First-principles data

The V$_{B}^{×}$ defect in BNbO$_4$ in I4$_1$/amd (pure-element reservoirs, 36-atom supercell) was studied in DFT (PBEsol), where its defect formation enthalpy ΔH$_f$ equals 11.2 eV.
Within DFT (PBEsol), CaZn$_2$Sb$_2$ in P$\bar{3}$m1 is found to have an a-axis lattice constant of 4.418 angstrom and a lattice constant c of 7.341 angstrom. In experiments on it, a = 4.434, c = 7.449 Å (trigonal CaAl2Si2 type, 173 K, single crystal x-ray diffraction).
HfNbNO$_3$ (100) in P2$_1$ (slab thickness = 14.9 Å) was studied in DFT (r2SCAN), where its VBM depth below vacuum equals 7.3 eV.
Sn$_2$Si$_6$Ge$_3$C$_5$ in Imm2 was studied in DFT (PBE), where its formation energy per atom equals 0.5 eV atom⁻¹.
Within DFT (PBE), the Cr$_{Ni}$ defect in wolframite NiWO$_4$ (substitution level 1/4) is found to have a substitution energy of -2.3 eV.
Within DFT (PBE), PbSnS$_2$ (11$\bar{2}$0) in R$\bar{3}$m (slab thickness = 4.2 Å) is found to have a mean nearest-neighbour distance of 2.662 angstrom, a slab thickness d between the centres of the outermost atoms of 2.094 angstrom and a minimum distance between any two atoms of 2.632 angstrom.
Within vdW-DF-cx, the N$_{O}$ defect in rutile GeO$_2$ (substitution level 1/16) is found to have a total spin moment per cell of 1 μB and a largest local spin magnetic moment μ$_{spin}$ of 0.706 μB.
Within DFT (PBEsol), KLaIrO4 in I4mm is found to have an a-axis lattice constant of 3.905 angstrom and a lattice constant c of 12.51 angstrom.
CdSnMoO$_6$ (11$\bar{2}$0) in P312 (slab thickness = 8.0 Å) was studied in PET-OMat-S (machine-learned potential), where its surface energy σ equals 0.9 J/m^2.
The Ga$_{Si}$ defect in low cristobalite (SiO$_2$) (substitution level 1/8) was studied in DFT (PBE), where its substitution energy equals 5.7 eV.
The F$_{i}^{×}$ defect in Sc$_4$InN$_5$ in R$\bar{3}$m (supercell size: 30 atoms) was studied in DFT (PBEsol) (remark: doubtful), where its total spin moment per cell equals 0.320 μB and its largest local spin magnetic moment μ$_{spin}$ equals 0.068 μB.
Within RPBE, TaNb (110) in Pm$\bar{3}$m (slab thickness = 11.6 Å) is found to have an electronic density of states near the Fermi level (within about 0.2 eV) of 1.342 states/eV per atom.
Within DFT (PBEsol), Cl substituting for C (site 3 of 3) in Hf2Zr2C3 in R3m (16.7% Cl) is found to have an electronic density of states near the Fermi level (within about 0.4 eV) of 0.486 states/eV per atom.
Within DFT (PBEsol), Hf$_3$AlN (110) in Cmcm (slab thickness = 9.5 Å) is found to have a surface energy σ of 2.5 J/m^2.
Within PBE0@PBE, a 2D form of BiSbSeTe$_2$ in R3m (3 layers thick) is found to have a calculated band gap of 0.9 eV.
Mg$_2$CdC$_3$N$_6$ in C2/m was studied in PET-OMat-S (machine-learned potential), where its isotropic shear modulus μ (Hill approximation) equals 32.91 GPa, its E$_{VRH}$ equals 88.04 GPa, its highest phonon frequency at q = 0 for the cell used in the calculation equals 2080 1/cm, its MgCN$_2$–CdCN$_2$ mixing energy (R$\bar{3}$m endmembers as reference) equals 2.101 meV atom⁻¹, its ν (Hill average) equals 0.338 and its v$_L$ (polycrystal) equals 6.434 km/s.